First-principles data

Pd3PtSn4 [Pm] was studied in GAM, where its density of states within about 0.2 eV of the Fermi level equals 0.263 states/eV per atom.

Within hybrid DFT (HSE06), TiMoSi2C4 [P3m1] (at 16 GPa) is found to have a density of states within about 0.2 eV of the Fermi level of 0.133 states/eV per atom.

Within LAK, TiIrZn2 [F-43m] is found to have a calculated band gap of 0.00 eV.

Within hybrid DFT (HSE06), ordered PtS1.25Te0.75 [P3m1] (remark: doubtful: it includes the strain energy of another functional's geometry) is found to have a formation energy of -0.37 eV/atom.

Within hybrid DFT (HSE06), ScIrCoIn [I-4m2] is found to have a density of states within about 0.4 eV of the Fermi level of 0.256 states/eV per atom.

RbMgAsBr6 [P312] was studied in hybrid DFT (HSE06), where its volume equals 35.8 Å³/atom.

Within hybrid DFT (HSE06), ordered In0.25Ga0.75P0.75Sb0.25 [P3m1] (at 1 GPa) is found to have a volume of 23.4 Å³/atom.

BaIr2Ru [R3m] was studied in hybrid DFT (HSE06), where its calculated band gap equals 0.00 eV.

Within MACE-MPA-0 (machine-learned potential), La2NCl [R-3m] is found to have an elastic constant C44 of 32.90 GPa, a Poisson's ratio (Hill average) of 0.284, a longitudinal speed of sound in a polycrystal of 4.117 km/s, a transverse speed of sound in a polycrystal of 2.259 km/s and an elastic Debye temperature of 267.8 K.

L10 AuCu [P4/mmm] (-1% uniaxial strain along [110]) was studied in EAM (force field), where its energy relative to the unstrained cell equals 0.258 meV/atom and its uniaxial stress, positive in tension equals -0.564 GPa.

Measurements on unstrained NiGe (Pnma) find a volume of 13.40 Å³/atom (diffraction). Within DFT-PBEsol, orthorhombic nickel germanide [Pnma] (+2% uniaxial strain along [001]) is found to have a volume of 13.2 Å³/atom.

In the lab, MgSiN2 (Pna21) shows a band gap of 5.6 eV (X-ray emission and absorption). chalcopyrite magnesium silicon nitride [I-42d] was studied in GW (G₀W₀@HSE06), where its calculated band gap equals 5.26 eV.

Within HISS, HfZr2Ga3Al6 [Fmmm] is found to have a volume of 17.2 Å³/atom.

In2GaAl3P6 [P3m1] was studied in DFT-PBEsol (remark: doubtful), where its static dielectric constant equals 11.8.

In2SnI4 [C2/m] (at 1 GPa) was studied in DFT (LDA), where its volume equals 34.7 Å³/atom.

Li3ClIBr [Cc] was studied in DFT (r2SCAN), where its mean electron effective mass equals 0.42 m_e.